First-principles data

Experiment gives unstrained VRh (P4/mmm) a volume of 13.58 Å³/atom (diffraction).
Task: estimate the GAM result for VRh (Cmmm) (+1.6% uniaxial strain along [001]).
Answer: volume per atom 13.9 Å³/atom

As measured, Y2GeO5 (C2/c) has a volume of 14.09 Å³/atom (300 K, diffraction).
Task: estimate the SG4 result for Y2GeO5 (Cmc21).
Answer: volume per atom 13.2 Å³/atom

Task: estimate the SevenNet-0 (machine-learned potential) result for tetragonal Sc₆CoIr₃Sn₂ (I4mm).
Answer: E_form -0.84 eV per atom

Task: estimate the r2SCAN+rVV10 result for rhombohedral CdIn₄P₄Se (R3m).
Answer: volume per atom 26.0 Å³/atom